{"compound": "MnP-type NiSi", "system": "at 6 gigapascals", "method": "PBEsol", "volume [Å^3/atom]": 11.4, "experimental value": "NiSi (Pnma) at ambient pressure: volume 12.09 Å³/atom (diffraction)"}
{"compound": "HgZn3S4", "space_group": "P3m1", "system": "-0.75% biaxial strain in the (0001) plane", "method": "PBE", "volume [Å^3/atom]": 21.5}
{"compound": "MgZn2O3", "space_group": "Cm", "method": "PBE", "volume [Å^3/atom]": 12.3}
{"compound": "CrMnB8", "space_group": "No. 12", "system": "under uniaxial strain of -1.2% in the [100] direction", "method": "PBE", "volume [Å^3/atom]": 7.3}